Simulation summary

With PBE+D3(BJ), we obtain for WMo3S8 in Pmm2 a cell parameter a of 3.150 Å, a unit-cell parameter b of 12.09 Å, a lattice parameter c of 5.456 Å, a theoretical density of 5.822 g/cc, a mean nearest-neighbour (NN) spacing of 2.400 Å and a distance from molybdenum to the closest atom in its first coordination shell of 2.399 Å. Calculations on Cr2TaNbO8 in Amm2 with PBE+U yield a cell parameter a of 6.207 Å, a unit-cell parameter b of 6.547 Å and a lattice parameter c of 6.699 Å. With PBE, we obtain for ScPb2BiO6 in Imm2 a cell parameter a of 5.932 Å, a unit-cell parameter b of 8.355 Å, a lattice parameter c of 6.084 Å, a theoretical density of 8.419 g/cc and a mean nearest-neighbour (NN) spacing of 2.126 Å. Calculations on LaYAl2O6 in P4/mmm with PBEsol yield a cell parameter a of 3.725 Å, a lattice parameter c of 7.447 Å, a theoretical density of 6.071 g/cc and a mean nearest-neighbour (NN) spacing of 2.006 Å. Calculations on Ga7Te10 in R32 with PBE yield a cell parameter a of 14.71 Å, a lattice parameter c of 18.16 Å, a theoretical density of 5.163 g/cc, a mean nearest-neighbour (NN) spacing of 2.634 Å, a distance from tellurium to the closest atom in its first coordination shell of 2.588 Å and a longest Te bond length in the first coordination shell of 2.713 Å. Experimentally, it has a = 14.323, c = 17.855 Å (diffraction). With PBEsol, we obtain for TiSi2C3 in P3m1 (-2.25% biaxial strain in the (0001) plane) a cell parameter a of 3.078 Å, a lattice parameter c of 15.83 Å, a theoretical density of 3.581 g/cc, a mean nearest-neighbour (NN) spacing of 1.892 Å, a distance from titanium to the closest atom in its first coordination shell of 1.956 Å and a longest Ti bond length in the first coordination shell of 2.074 Å. With PBEsol, we obtain for Y3Hf3CoHg2 in Amm2 (-1.6% uniaxial strain along [010]) a cell parameter a of 3.492 Å, a unit-cell parameter b of 14.01 Å, a lattice parameter c of 8.296 Å, a theoretical density of 10.33 g/cc, a mean nearest-neighbour (NN) spacing of 2.812 Å and a distance from cobalt to the closest atom in its first coordination shell of 2.498 Å. Calculations on TiNbN2 in P4/mmm with PBE yield a cell parameter a of 3.074 Å, a lattice parameter c of 4.322 Å, a theoretical density of 6.862 g/cc, a mean nearest-neighbour (NN) spacing of 2.161 Å, a distance from titanium to the closest atom in its first coordination shell of 2.161 Å and a longest Ti bond length in the first coordination shell of 2.174 Å. With LDA, we obtain for Ba3Sn2As4 in P21/c (+1.2% uniaxial strain along [001]) a cell parameter a of 7.931 Å, a unit-cell parameter b of 19.51 Å, a lattice parameter c of 7.959 Å, a theoretical density of 5.525 g/cc, a mean nearest-neighbour (NN) spacing of 2.826 Å and a distance from tin to the closest atom in its first coordination shell of 2.584 Å. Experimentally, Ba3Sn2As4 (P21/c) has a = 8.066, b = 19.861, c = 7.931 Å (X-ray diffraction, on the paper's own axes). Calculations on YGe2SbTe5 in P3m1 (-0.75% biaxial strain in the (0001) plane) with rev-vdW-DF2 yield a cell parameter a of 4.243 Å, a lattice parameter c of 17.32 Å, a theoretical density of 6.111 g/cc, a mean nearest-neighbour (NN) spacing of 2.971 Å, a distance from antimony to the closest atom in its first coordination shell of 2.981 Å and a longest Sb bond length in the first coordination shell of 3.265 Å. With r2SCAN, we obtain for Ga2AlN3 in Immm a cell parameter a of 2.945 Å, a unit-cell parameter b of 4.164 Å, a lattice parameter c of 8.841 Å, a theoretical density of 6.386 g/cc, a mean nearest-neighbour (NN) spacing of 2.064 Å and a distance from nitrogen to the closest atom in its first coordination shell of 2.046 Å. With PBE, we obtain for CsMnI3 (cesium manganese iodide) in P63/mmc a cell parameter a of 8.379 Å, a lattice parameter c of 6.971 Å, a theoretical density of 4.455 g/cc and a mean nearest-neighbour (NN) spacing of 3.165 Å. Experimentally, it has a = 8.19, c = 6.958 Å (diffraction).